DFT results

crystal & symmetry & system & observed & method & remark & result \\
\hline
Mn$_{10}$PbSi & C2/m, monoclinic & - & - & DFT-PBEsol & doubtful & density of electronic states g(E) within roughly 0.4 eV on either side of the Fermi level 1.046 states/eV per atom; spin polarization around the Fermi energy 7.87 %; G$_{Hill}$ 96.84 GPa; isotropic Young's modulus in the Voigt–Reuss–Hill (VRH) scheme 250.2 GPa; highest spin magnetic moment among all atomic sites 2.768 μB; Poisson's ratio (Voigt–Reuss–Hill average) 0.292 \\
VAl2W3 & P4/mmm & - & - & hybrid DFT (HSE06) & - & lowest zone-centre optic mode frequency (negative when imaginary) 105.2 cm-1 \\
VNi$_2$Pd & P4/mmm, tetragonal & - & - & DFT (r2SCAN) & - & ρ 9.324 g cm⁻³; nearest-neighbor distance averaged over all atoms 2.576 Å; average distance d$_{avg}$ from Pd to the 12 nearest atoms 2.587 Å; average distance d$_{avg}$ from Ni to the 12 nearest atoms 2.587 Å \\
ordered Sn$_{0.2}$Si$_{0.4}$Ge$_{0.4}$ & Cm, monoclinic & at 1.5 GPa & - & DFT (r2SCAN) & - & longest center-to-vertex distance in the Si coordination polyhedron 2.583 Å; relative volume change -1.962 % \\
PbSi$_3$O$_8$ & P2/m, monoclinic & - & - & DFT (r2SCAN) & - & volume 9.2 Å³ per atom \\
YPtP & P$\bar{6}$m2, hexagonal & - & - & DFT-PBEsol & - & volume 18.5 Å³ per atom \\
Zn3In2O6 & R3m & - & - & PET-OMAD-S (machine-learned potential) & - & volume 12.7 Å³ per atom \\
TaNi$_2$Ag & P4/mmm, tetragonal & - & - & hybrid DFT (HSE06) & - & density of electronic states g(E) within roughly 0.2 eV on either side of the Fermi level 0.574 states/eV per atom; average Fermi velocity 3.508 10⁵ m/s \\
Tl$_4$AgBr$_3$I$_2$ & C2/m, monoclinic & - & - & DFT-PBEsol & without LO-TO splitting & top zone-centre optical mode 126 cm-1 \\
BeZn$_5$Se$_6$ & P3m1, trigonal & - & - & PBE0 & - & calculated bandgap energy 3.39 eV \\
Pd$_2$Cd$_3$ & P$\bar{3}$m1, trigonal & - & - & DFT-PBEsol & without LO-TO splitting & top zone-centre optical mode 185 cm-1 \\
NaIrSeS & Cm, monoclinic & - & - & DFT-PBEsol & - & highest Γ-point phonon frequency of the simulation cell 321.6 cm-1; ΔE$_{mix}$ vs. R$\bar{3}$m NaIrS$_2$ and R$\bar{3}$m NaIrSe$_2$ 9.476 meV atom⁻¹ \\
magnetite (ferroferric oxide) & - & at 15 GPa & - & hybrid DFT (HSE06) & - & density of electronic states g(E) within roughly 0.4 eV on either side of the Fermi level 0.201 states/eV per atom; spin polarization around the Fermi energy -100 % \\
Zr$_4$CN & Cmmm, orthorhombic & +1% biaxial strain in the (010) plane & - & optB86b-vdW & - & volume 16.7 Å³ per atom \\
chalcopyrite copper aluminum disulfide & - & +1% uniaxial strain along [001] & unstrained CuAlS2 (I-42d): volume = 18.38 Å³/atom (diffraction) & DFT-PBEsol & - & volume 18.1 Å³ per atom \\
Li$_6$PO$_5$Cl & F$\bar{4}$3m, cubic & - & - & SOGGA & - & formation energy from the elements -2.20 eV per atom \\
CdB2SiO6 & R-3 & - & - & DFT-PBEsol & - & formation energy from the elements -2.30 eV per atom \\
AgSn$_2$ & Fm$\bar{3}$m, cubic & - & - & RPA@r2SCAN & - & formation energy from the elements 0.12 eV per atom \\
MgGeSb$_2$O$_8$ & C2/m, monoclinic & - & - & DFT-PBEsol & - & volume 12.5 Å³ per atom \\
YScZnNi & F-43m & - & - & DFT-PBEsol & - & lowest zone-centre optic mode frequency (negative when imaginary) 62.55 cm-1 \\
Cu3Au-type NbIr$_3$ & - & at 2 GPa & NbIr3 (Pm-3m) at ambient pressure: volume = 14.75 Å³/atom (diffraction) & PET-OMAD-S (machine-learned potential) & - & volume 14.5 Å³ per atom \\
Cd2Mg2S3Se & R3m & - & - & GW (G₀W₀@PBE) & - & calculated bandgap energy 2.78 eV \\
Ir$_7$In & Fm$\bar{3}$m, cubic & - & - & hybrid DFT (HSE06) & - & calculated bandgap energy 0.00 eV \\
TiCuAl$_2$ & P4/mmm, tetragonal & - & - & EAM (force field) & doubtful: it relaxed to a cell whose proportions differ from the given one's by over 8%; without LO-TO splitting & top zone-centre optical mode 301 cm-1 \\
Hg$_4$Br$_3$Cl$_3$I$_2$ & Fmm2, orthorhombic & - & - & HSE06+D3(BJ) & doubtful & hole effective mass m$_h$* harmonically averaged over directions 0.835 m₀ \\
Sc$_2$HfAu & P4/mmm, tetragonal & - & - & hybrid DFT (HSE06) & - & calculated bandgap energy 0.00 eV \\
BiSbSTe2 & Cm & -1% uniaxial strain along [010] & - & DFT (LDA) & - & calculated smallest direct gap 0.438 eV \\
wurtzite GaP & P63mc & +1.6% uniaxial strain along [11-20], other dimensions held & GaP (P63mc): band gap = 2.19 eV (nanostructure, film, 10 K, photoluminescence excitation) & DD-RSH-CAM & - & calculated smallest direct gap 2.029 eV \\
RhScBr6 & C2 & - & - & LC-ωPBE & - & calculated smallest direct gap 8.324 eV \\
Na3TlI4 & Cmmm & - & - & DFT (LDA) & - & mean high-frequency relative permittivity 4.333; mean long-wavelength refractive index 2.082 \\
Nb$_4$CN & P$\bar{3}$m1, trigonal & - & - & DFT-PBEsol & - & room-temperature resistivity 21.7 μΩ-cm \\
Ti2NiAl3 & R-3m & on the lattice of Ti2PdAl3 & - & PBEsol+SOC & - & density of electronic states g(E) within roughly 0.2 eV on either side of the Fermi level 1.160 states/eV per atom \\